Simulation summary

Task: estimate the r2SCAN result for the (11-20) surface of ZnGeN2 (R3m) (9.7 Å film).
Answer: valence band maximum below the vacuum level 5.4 eV

Q: What does LDA give for the (100) Sc₄O₃Se₂S surface (C2) (17.5 Å slab) (remark: doubtful: the cells may differ in a second way, such as a distortion that only some of them made, so their differences needn't come from the stated change)?
A: The valence band maximum below the vacuum level is 4.6 eV.

Q: What does PBEsol give for the (100) surface of Ga2Te5 (I4/m) (11.8 Å film)?
A: The valence band maximum below the vacuum level is 5.3 eV.

Task: estimate the HSE06 result for the (010) InSc₂N₃ surface (Immm) (4.6 Å slab).
Answer: valence band maximum below the vacuum level 4.5 eV

Q: What does PBE give for the (100) zinc metasilicate surface (C2/m) (5.9 Å slab)?
A: The valence band maximum below the vacuum level is 7.1 eV.

Q: What does LDA give for a sheet of In2TeSe (Cm) (1 layer)?
A: The valence band maximum below the vacuum level is 5.9 eV.

Task: estimate the LDA result for the (110) InScN₂ surface (P4/mmm) (4.6 Å slab).
Answer: valence band maximum below the vacuum level 4.2 eV

Task: estimate the SCAN result for the (112̄0) Ga₂In₃As₃Sb₂ surface (R3m) (6.6 Å slab).
Answer: valence band maximum below the vacuum level 5.0 eV

Q: What does r²SCAN+rVV10 give for the (11-20) surface of PbCdTe2 (R-3m) (9.0 Å film)?
A: The valence band maximum below the vacuum level is 5.0 eV.

Task: estimate the PBE result for the (100) surface of sodium tellurate(IV) (Pma2) (15.9 Å slab).
Answer: valence band maximum below the vacuum level 4.2 eV

Task: estimate the AM05 result for the (100) surface of CuNbO3 (C2/m) (10.2 Å film).
Answer: valence band maximum below the vacuum level 5.7 eV

Task: estimate the r2SCAN result for the (11-20) surface of NaYbS2 (R-3m) (3.9 Å film) (remark: 4f levels left out).
Answer: valence band maximum below the vacuum level 6.0 eV

Task: estimate the PBEsol+D3(BJ) result for a sheet of Hg3AsSe3SI (P63mc) (1 layer) (remark: doubtful).
Answer: valence band maximum below the vacuum level 5.8 eV

Task: estimate the HSE06@PBE result for the (110) Ca₃BN₃ surface (P4/mmm) (7.5 Å slab).
Answer: valence band maximum below the vacuum level 3.6 eV

Task: estimate the PBE result for the (112̄0) RbO₃Cl surface (R3m) (12.1 Å slab).
Answer: valence band maximum below the vacuum level 6.3 eV

Task: estimate the PBEsol result for the (112̄0) AlScN₂ surface (P3m1) (5.0 Å slab).
Answer: valence band maximum below the vacuum level 4.3 eV

Task: estimate the HSE06@PBE result for the (111) antifluorite dipotassium sulfide surface (12.5 Å slab).
Answer: valence band maximum below the vacuum level 4.0 eV

Task: estimate the PBEsol result for the (0001) β-trigermanium tetranitride surface (P6₃/m) (4.7 Å slab).
Answer: valence band maximum below the vacuum level 6.0 eV

Q: What does r2SCAN give for the (010) SnGeN₂ surface (Ima2) (3.8 Å slab)?
A: The valence band maximum below the vacuum level is 5.2 eV.

Task: estimate the r2SCAN result for the (110) indium monophosphide surface (10.5 Å slab).
Answer: valence band maximum below the vacuum level 5.4 eV
As measured, it has an ionisation energy of 5.68 eV (single crystal, (110) face, photoelectric threshold).

Task: estimate the PBE+rVV10L result for a two-dimensional crystal of AlInSe₂ (remark: doubtful).
Answer: valence band maximum below the vacuum level 6.0 eV

Task: estimate the HSE06@PBE result for a two-dimensional crystal of GaInS₂ (R3m) (number of layers: 1) (remark: doubtful).
Answer: valence band maximum below the vacuum level 7.1 eV

Q: What does optB88-vdW give for a sheet of BiSbS3 (P21/m) (3 layers)?
A: The valence band maximum below the vacuum level is 6.2 eV.

Task: estimate the PBE result for the (112̄0) Cd₄MgSe₅ surface (R3m) (6.5 Å slab).
Answer: valence band maximum below the vacuum level 5.7 eV

Q: What does r2SCAN give for the (100) Hg₃CdMgS₅ surface (Imm2) (4.1 Å slab)?
A: The valence band maximum below the vacuum level is 6.0 eV.

Q: What does HSE06 give for the (100) tin(IV) oxide surface (P4₂/nmc) (14.4 Å slab)?
A: The valence band maximum below the vacuum level is 7.6 eV.
As measured, SnO2 (rutile, P42/mnm) has an ionisation energy of 8.5 eV.

Q: What does LDA give for a two-dimensional crystal of Ga₂TeSe (R3m) (layer count 3) (remark: doubtful)?
A: The valence band maximum below the vacuum level is 4.6 eV.

Q: What does PBEsol give for the (110) CdMgTe₂ surface (I4̄2d) (11.4 Å slab)?
A: The valence band maximum below the vacuum level is 5.6 eV.

Q: What does MS2 give for a two-dimensional crystal of mercury(II) sulfate?
A: The valence band maximum below the vacuum level is 7.6 eV.

Task: estimate the PBEsol result for the (112̄0) SnZnTe₃ surface (R3m) (8.4 Å slab).
Answer: valence band maximum below the vacuum level 4.6 eV

Task: estimate the PBEsol result for the (001) pyrite-type osmium diselenide surface (5.9 Å slab).
Answer: valence band maximum below the vacuum level 4.8 eV

Task: estimate the PBE+D3 result for the (11-20) surface of Al2AsBi (P3m1) (8.6 Å film).
Answer: valence band maximum below the vacuum level 4.7 eV